When FeB2 in Pmmn is calculated with SG4, the atomic volume is 7.5 Å³/atom. In the lab, FeB2 (P6/mmm) shows a volume of 8.12 Å³/atom (diffraction).
When Sn3Si4Ge7 in R3m (R3m order with 29% unlike pairs) is calculated with DFT-r2SCAN, the atomic volume is 24.4 Å³/atom.
When monoclinic Na5NpO6 in C2/m (+1.5% biaxial strain in the (100) plane) is calculated with r2SCAN+D3(BJ)+SOC, the atomic volume is 12.8 Å³/atom. As measured, unstrained Na5NpO6 (C2/m) has a volume of 13.07 Å³/atom (298 K, diffraction).
When rhombohedral MnO in R-3m is calculated with MACE-MPA-0 (machine-learned potential) (remark: doubtful), the atomic volume is 11.7 Å³/atom. When MnO (Fm-3m) is measured, the volume is 10.96 Å³/atom (diffraction).
We ran DFT-r2SCAN on orthorhombic Ca2Zn6SiGe in Amm2 and found that its atomic volume is 18.3 Å³/atom.
We ran DFT-r2SCAN on B4P2AsSb in P3m1 and found that its atomic volume is 13.7 Å³/atom.
When PdCo2Pt5Ni2 in P2/m is calculated with PET-OMat-S (machine-learned potential), the atomic volume is 13.8 Å³/atom.
When La4Ni4Ge2AsP in Imm2 (+2.4% uniaxial strain along [010]) is calculated with PET-MAD-S 1.6 (machine-learned potential), the atomic volume is 20.6 Å³/atom.